First-principles data

Q: What does DFT (PBEsol) give for PtPd$_2$ (space group P-3m1, No. 164)?
A: The electrical resistivity at 300 K is 9 μΩ cm.

Q: What does HSE06 hybrid DFT give for rhombohedral LaFeO$_3$ (space group R-3c, No. 167) (remark: doubtful: it includes the strain energy of another functional's geometry)?
A: The formation enthalpy is -2.7 eV/atom.
In the lab, LaFeO3 (Pnma) shows a formation enthalpy of -1374 kJ/mol (298 K).

Task: estimate the PET-OMat-S (machine-learned potential) result for Mg$_6$TlGaN (space group F-43m, No. 216).
Answer: speed of sound (shear waves, polycrystal) 2.514 km s⁻¹ and Debye temperature derived from elastic moduli 312.6 K

Task: estimate the DFT (PBEsol) result for CaSnTe2 (space group P4/mmm).
Answer: atomic volume 31 Å³ per atom

Task: estimate the DFT (PBEsol) result for Zr6PtPd (space group Pm-3).
Answer: bulk modulus B$_0$ 135 GPa

Q: What does optB88-vdW give for TiMoS$_4$ (space group R3m, No. 160)?
A: The atomic volume is 19 Å³ per atom.

Q: What does HSE06 hybrid DFT give for PbGeS$_2$ (space group R-3m, No. 166)?
A: The D$_{calc}$ is 6.207 g/cm^3, the average nearest-neighbor distance ⟨d$_{NN}$⟩ is 2.797 Å, the length of lattice vector a is 4.008 Å, the c-axis lattice parameter is 19.84 Å and the average of the 6 shortest interatomic distances from the Ge site is 2.745 Å.

Q: What does DFT (PBEsol) give for LiYPdSn (space group F-43m, No. 216)?
A: The directionally averaged hole effective mass (harmonic mean) is 0.259 m0, the G$_{Hill}$ is 52.32 GPa, the Hill-averaged Young's modulus is 132.0 GPa, the c$_{11}$ is 138.0 GPa and the c$_{12}$ is 69.05 GPa.